Np (space group P4/nmm, #129), biaxial ε_∥ = +1%, (001) plane
functional: CHGNet 0.3.0 (machine-learned potential)
remark: doubtful: it relaxed to a cell whose proportions differ from the given one's by over 8%
volume per atom: 18.6 Å³ per atom
measured: unstrained Np (Pnma): volume = 19.22 Å³/atom (diffraction)

ordered MoSSe0.5Te0.5 (space group P3m1, #156)
functional: MACE-MPA-0+D3(BJ) (machine-learned potential)
remark: without LO-TO splitting
maximum zone-center phonon frequency (no LO-TO splitting): 422 cm⁻¹